{"compound": "CdZnSSe", "space_group": "P3m1, no. 156", "system": "-0.8% equibiaxial strain in (0001)", "method": "SCAN0", "computed E_g [eV]": 3.11, "experiment": "Cd0.5Zn0.5S0.5Se0.5 (wurtzite, P63mc): band gap = 2.45 eV (film, 300 K, optical transmission)"}
{"compound": "Ga3PO7", "space_group": "R3m, no. 160", "system": "with the lattice vectors of Al3PO7", "method": "DD-RSH-CAM", "computed E_g [eV]": 8.56}
{"compound": "Ga4Ge4TeS3", "space_group": "Pm, no. 6", "method": "r2SCAN+rVV10", "computed E_g [eV]": 0.63}
{"compound": "ZrSe3 (zirconium selenide)", "space_group": "P21/m, no. 11", "system": "(001) plane strained biaxially by +3%, remaining dimensions unchanged", "method": "r2SCAN+D3(BJ)", "computed E_g [eV]": 0.94, "experiment": "unstrained ZrSe3 (ZrSe3 type, P21/m): optical gap = 1.25 eV"}
{"compound": "ScInS2 (scandium indium sulfide)", "space_group": "R3m, no. 160", "system": "(0001) plane strained biaxially by -3.6%, remaining dimensions unchanged", "method": "PBEsol", "computed E_g [eV]": 0.00}
{"compound": "SrZn4 intermetallic", "space_group": "I4/mmm, no. 139", "method": "PBEsol", "computed E_g [eV]": 0.00}
{"compound": "Nb2Pd3", "space_group": "Immm", "method": "vdW-DF2", "computed E_g [eV]": 0.00}
{"compound": "Rb2AuCl (rubidium gold chloride)", "space_group": "Cmcm, no. 63", "system": "uniaxially strained by +2.4% along [010]", "method": "optB86b-vdW", "computed E_g [eV]": 0.51}
{"compound": "MnFeTe2 (manganese iron telluride)", "space_group": "P-4m2, no. 115", "method": "N12-SX", "computed E_g [eV]": 0.00}
{"compound": "SnGeO2", "space_group": "P4mm", "system": "-3% biaxial strain in the (001) plane", "method": "HSE12", "computed E_g [eV]": 1.22}
{"compound": "InScO3 (indium scandium oxide)", "space_group": "R3c, no. 161", "method": "r2SCAN+D3(BJ)", "computed E_g [eV]": 3.56}
{"compound": "BaSrLa2F10", "space_group": "C2", "method": "BEEF-vdW", "computed E_g [eV]": 6.03}